| Crystal | Space group | Theory | Result | lab value |
|---|---|---|---|---|
| La3Nb2N6 | I4/mmm | r2SCAN meta-GGA | V/N 15.2 Å³/atom | volume 15.17 Å³/atom (155 K, diffraction) |
| LaBr4O2(ClO2) | Pc | r²SCAN+rVV10 | magnetic moment per atom 0.00 μB per atom | - |
| K3NaAu2As2 | P21/m | r²SCAN+rVV10 | frequency of the softest optical mode at the Brillouin-zone center 32 cm⁻¹; maximum phonon frequency ω_max at Γ (with NAC) 234 cm⁻¹ | - |
| Mg2Pt2SnSb | R3m | r2SCAN meta-GGA | smallest eigenvalue of the plasma frequency tensor 5.65 eV; planar-surface α_s 30 %; negative of the ratio of the real to the imaginary part of the permittivity at 633 nm 2.47; R(633 nm) 80 %; light transmittance τ_v of a layer of thickness 10 nm under daylight illumination 69 % | - |
| LiBeSb | P63mc | an optimally tuned hybrid with spin-orbit coupling | calculated bandgap 1.17 eV | - |
| Ta2BSe2 | R-3m | r²SCAN+rVV10 | volumetric mass density 9.90 g/cm^3; energy above the lowest-energy combination of other phases 13 meV atom⁻¹; cohesive energy 6.59 eV atom⁻¹; electronic DOS g(E_F) 0.30 per eV per atom | - |
| FeInN2 | Pna21 | r2SCAN meta-GGA | largest principal effective mass of holes 1.97 mₑ; splitting between the top two valence bands at the VBM 0.49 eV; smallest splitting between the lowest and next conduction bands near the conduction band minimum 0.62 eV; minimum splitting between the top two valence bands near the VBM 0.33 eV; energy of the lowest opposite-spin conduction state above the conduction band minimum 0.00 eV; energy separation between the VBM and the opposite-spin valence band edge 0.00 eV | - |
| Na5F7 | R-3m | DFT-LDA | calculated lowest direct bandgap 2.47 eV | - |
| KCdAs3O6 | R3 | r2SCAN meta-GGA | V/N 18.4 Å³/atom | - |
| AcNiSi3 | I-4m2 | DFT (PBEsol) | V/N 17.6 Å³/atom | - |
| AlTaO4 | C2/m | Boltzmann equation in r²SCAN | average lattice thermal conductivity at 300 K (r2SCAN) 17.8 W/m-K | thermal conductivity 3.9 W/(m K) (polycrystal, 94.5% dense, 298 K, laser flash with DSC heat capacity) |
| cesium magnesium iodide | P63/mmc | G0W0 from r²SCAN (with r²SCAN's spin-orbit coupling added) | calculated minimum direct band gap (G0W0+SOC) 5.43 eV; calculated energy of the minimum direct gap above E_g in G₀W₀ with SO coupling 0.12 eV | - |
| TlLuW2O8 | P-3m1 | r2SCAN meta-GGA | volumetric mass density 6.32 g/cm^3; energy above the lowest-energy combination of other phases 47 meV atom⁻¹; cohesive energy 6.28 eV atom⁻¹ | - |
| AlGeVO6 | C2 | r2SCAN meta-GGA | formation enthalpy -2.44 eV atom⁻¹ | - |
| CsBe2Cl5 | P31m | r²SCAN+rVV10, for one domain at 0 K | absolute value of the piezoelectric charge constant d_33 along the c axis 10.3 pC/N | - |
| B2 rubidium fluoride | - | r²SCAN+rVV10 | volumetric mass density 4.64 g/cm^3; cohesive energy 3.74 eV atom⁻¹ | RbF (Fm-3m): cohesive energy 710 kJ/mol, or 3.68 eV per atom (atomization energy of the solid, per formula unit); RbF (rock salt, Fm-3m): density 3.843 g/cm³ (polycrystal) |
| CaMg2TeO6 | R3 | r2SCAN meta-GGA | piezoelectric d coefficient for hydrostatic loading 5.8 pC/N; lowest eigenvalue of the piezoelectric strain tensor d_3jk (field along polar axis 3) -1.1 pC/N; max. piezoelectric shear coefficient d_shear 8.1 pC/N; highest piezoelectric coupling k² for thickness-shear vibration 5.2 % | - |
| NbS2I2 | P-1 | r²SCAN+rVV10, averaged at 300 K | ⟨m_h*⟩ 2.16 mₑ | - |
| TiNb3CuGe | C2 | r2SCAN meta-GGA | magnetic moment per atom 0.00 μB per atom | - |
| MgGa2Ge2O8 | P21/c | r2SCAN meta-GGA | volumetric mass density 4.38 g/cm^3; energy above the lowest-energy combination of other phases 48 meV atom⁻¹; cohesive energy 4.99 eV atom⁻¹ | - |
| FeRhIr4 | C2/m | r2SCAN meta-GGA | formation enthalpy -0.06 eV atom⁻¹ | - |
| KCaI3 | Pnma | r²SCAN+rVV10 | formation enthalpy -1.79 eV atom⁻¹ | - |
| MgAu2O4 | C2/c | r2SCAN meta-GGA | V/N 11.9 Å³/atom | - |
| gamma-Nb4N3 | I4/mmm | r2SCAN meta-GGA | formation enthalpy -1.14 eV atom⁻¹ | - |